Simulation summary

Formula	Symmetry	System	Functional	Remark	Result	expt.
HT-clinoenstatite magnesium metasilicate	-	-	DFT (LDA)	-	enthalpy of formation -3.20 eV atom⁻¹	MgSiO3 (enstatite, Pbca): formation enthalpy = -1545 kJ/mol, or -3.2019 eV/atom (298 K)
Th₂In	I4/mcm	-	PET-OMat-S (machine-learned potential)	-	enthalpy of formation -0.20 eV atom⁻¹	-
zinc-blende gallium mononitride	-	+2.4% equibiaxial strain in (110)	PW91	without LO-TO splitting	highest-frequency Γ mode without LO–TO splitting 539 cm⁻¹	unstrained GaN (F-43m): highest zone-centre phonon = 552 cm⁻¹
GaBP₂	R3m	-3% equibiaxial strain in (0001)	DFT-r2SCAN	-	lattice constant a 3.422 Å; lattice constant c 17.79 Å; volumetric mass density 3.936 g/cc; average nearest-neighbor distance ⟨dNN⟩ 2.053 Å; minimum first-shell distance around Ga 2.223 Å; longest center-to-vertex distance in the Ga coordination polyhedron 2.332 Å	-
Ta2MoHg	Fm-3m	-	DFT-PBEsol	without LO-TO splitting	highest-frequency Γ mode without LO–TO splitting 188 cm⁻¹	-
Al₃P₂As	P3m1	-	GFN1-xTB (tight binding)	-	Hill-averaged shear modulus GH 34.43 GPa; modulus of elasticity (Hill average) 88.65 GPa; stiffness matrix element C11 123.4 GPa; stiffness matrix element C12 46.51 GPa; stiffness matrix element C13 38.40 GPa; stiffness matrix element C33 131.3 GPa	-
Sr₄Ni₆MoO₁₆	Fmm2	-	PBE+U	-	average volume per atom 17.4 A^3/atom	-
PbGe	F-43m	-	r²SCAN+rVV10	without LO-TO splitting	highest-frequency Γ mode without LO–TO splitting 187 cm⁻¹	-
Cs₂CdHgF₆	Fm-3m	-	WC	-	enthalpy of formation -2.20 eV atom⁻¹	-
MnFe₂Pd₃	Pmmm	-	DFT-r2SCAN	-	N(E) within ~0.2 eV of EF 0.527 states/eV per atom; spin polarization near the Fermi level -49.96 %; maximum site-projected spin moment 3.884 Bohr magnetons	-
Hg₅S₃Se₂	I-4m2	-	DFT (LDA)	doubtful: it includes the strain energy of another functional's geometry	enthalpy of formation -0.23 eV atom⁻¹	-
BaPbSn2O6	Amm2	+0.8% biaxial strain in the (001) plane	vdW-DF-C09	-	average volume per atom 14.4 A^3/atom	-
cubic zirconium(III) nitride	-	-	DFT-PBE	without LO-TO splitting	highest-frequency Γ mode without LO–TO splitting 477 cm⁻¹	-
LiNb₂AgO₆	R32	[0001] axis strained uniaxially by +1%	DFT-PBEsol	-	E_strain 0.547 meV per atom; stress along the uniaxial loading direction (positive for tension) 1.771 GPa	-
ZrRu₆Si₆	P6/mmm	-	BLYP	doubtful	net magnetic moment μ 0.00 μ_B/atom	-
Ta₃NbO₁₀	Amm2	[100] axis strained uniaxially by +1.5%	DFT-PBE	doubtful	hole effective mass (harmonic mean over directions) 7.134 m_0	-